First-principles data

| crystal | symmetry | case | measured | theory | remark | result |
|---|---|---|---|---|---|---|
| Rb4AgCl5 | Immm | - | - | GGA-PBE | - | mean electron effective mass 0.57 electron masses |
| TlGaSeTe | Pm | - | - | MACE-MPA-0 (machine-learned potential) | - | volume 30.6 Å³ per atom |
| CaF2-type cobalt disilicide | - | at 3 GPa | CoSi2 (Fm-3m) at ambient pressure: volume 12.87 Å³/atom (diffraction) | SCAN | - | volume 12.2 Å³ per atom |
| ZrHfO4 | I-4m2 | - | - | GGA-PBEsol | - | calculated band gap 4.03 eV |
| CaMg14Nb | P-6m2 | - | - | r2SCAN+D3(BJ) | - | volume 22.4 Å³ per atom |
| FeCo6Ni5 | P3m1 | - | - | PET-OMat-S (machine-learned potential) | - | formation energy -0.01 eV per atom |
| SbAl2PAs2 | Cm | - | - | PET-OMat-S (machine-learned potential) | - | volume 25.9 Å³ per atom |
| HfSiC2 | P3m1 | - | - | LDA | - | hole mass (harmonic mean over directions) 1.056 m_e |
| hexagonal nickel(II) telluride | - | -1.5% biaxial strain in the (0001) plane | - | LAK | - | density of states within about 0.2 eV of the Fermi level 0.645 states/eV per atom; mean Fermi velocity 4.671 10⁵ m/s; energy relative to the unstrained cell 5.337 meV/atom; mean in-plane stress, positive in tension -2.849 GPa |
| Li2CdZnF6 | R3 | - | - | GGA-PBEsol | - | lowest optical phonon at the zone centre (negative if imaginary) 120.2 cm⁻¹; mean electronic relative permittivity 2.465 |
| Fe3Co3AsP2 | Pm | - | - | LDA | - | density of states within about 0.2 eV of the Fermi level 0.795 states/eV per atom; spin polarisation near the Fermi level -74.86 %; largest spin moment on one atom 2.007 μB |
| HfZrGe2O8 | P-4m2 | - | - | GGA-PBEsol | - | calculated band gap 3.05 eV |
| MgCd4ZnS6 | P3m1 | +1.2% biaxial strain in the (10-10) plane | - | PET-MAD-S 1.6 (machine-learned potential) | - | energy relative to the unstrained cell 1.892 meV/atom; mean in-plane stress, positive in tension 1.036 GPa |
| AgCu5Sn2 | Pm | +2% biaxial strain in the (010) plane | - | GGA-PBEsol | - | longest distance from Ag to its first shell of neighbours 3.044 Å; strain normal to the (010) plane -2.123 % |
| Li2NbVO6 | R3 | - | - | PW91 | - | hole mass (harmonic mean over directions) 1.944 m_e |
| Mn2Ru3Si3 | Pbam | - | - | GGA-PBE | - | volume 12.8 Å³ per atom |
| MnFeNi6 | P4/mmm | - | - | LDA | doubtful: it includes the strain energy of another functional's geometry | formation energy -0.09 eV per atom |
| BaAl2HfO6 | I-42m | - | - | GGA-PBEsol | - | calculated smallest direct gap 3.337 eV |
| pyrochlore gadolinium stannate | - | -4.5% biaxial strain in the (001) plane | - | rigid-ion Morse (force field) | - | volume 12.6 Å³ per atom |
| ScAlN2 | C2/m | - | - | LDA | - | calculated smallest direct gap 1.072 eV |
| Al4P3As | Amm2 | +1.2% uniaxial strain along [010] | - | GGA-PBEsol | - | hole mass (harmonic mean over directions) 0.320 m_e; energy relative to the unstrained cell 1.089 meV/atom; uniaxial stress, positive in tension 1.380 GPa |
| AlB2P2N | P3m1 | - | - | GGA-PBE | doubtful: the cell is unstable against strain in DFT | elastic constant C11 236.6 GPa; elastic constant C12 83.19 GPa; elastic constant C13 45.32 GPa; elastic constant C33 98.44 GPa; elastic constant C44 -292.3 GPa |
| EuAl2Si2 | P-3m1 | on the lattice of CaAl2Si2 | unstrained EuAl2Si2 (P-3m1): saturation moment per atom 1.4 μB (single crystal, in a saturating field, 2 K, SQUID magnetisation) | GGA-PBEsol | - | net magnetic moment 1.37 μB per atom |
| SnGeO3 | C2/m | -1.5% biaxial strain in the (001) plane | - | r2SCAN+D3(BJ) | doubtful | mean electron effective mass 0.28 electron masses |
| bcc tantalum | - | - | volume 18.06 Å³/atom (diffraction) | LAK | - | volume 19.0 Å³ per atom |
| LaYO3 | P3m1 | -0.75% uniaxial strain along [1-100] | - | GGA-PBE | - | volume 15.3 Å³ per atom |
| HfZr2TiO8 | I-42m | +1.5% uniaxial strain along [100] | - | GGA-PBEsol | - | hole mass (harmonic mean over directions) 1.600 m_e; energy relative to the unstrained cell 2.406 meV/atom; uniaxial stress, positive in tension 5.028 GPa |
| chromium nitride | P-6m2 | on the lattice of MoN | CrN (Fm-3m): highest zone-centre phonon 403 cm⁻¹ (film, 300 K, far-infrared ellipsometry) | GGA-PBEsol | without LO-TO splitting | highest zone-center phonon frequency 366 cm⁻¹ |
| Ca2MgF6 | P-3m1 | - | - | GGA-PBE | - | mean electron effective mass 0.54 electron masses |
| In2AlSb3 | I-4m2 | - | - | GGA-PBEsol | - | shear modulus (Hill average) 23.17 GPa; Young's modulus (Hill average) 59.56 GPa; elastic constant C11 82.26 GPa; elastic constant C12 21.36 GPa; elastic constant C13 35.77 GPa |
| Nb2MoCN2 | P3m1 | - | - | GGA-PBEsol | - | density 8.468 g/cm³; mean distance to the nearest neighbour 2.187 Å; lattice constant a 2.923 Å; lattice constant c 8.530 Å; mean distance from the Mo site to its 6 nearest neighbours 2.171 Å |
| Pb3S2Se | P-3m1 | -3% biaxial strain in the (0001) plane | - | PET-OMat-S (machine-learned potential) | - | energy relative to the unstrained cell 10.36 meV/atom; mean in-plane stress, positive in tension -2.026 GPa |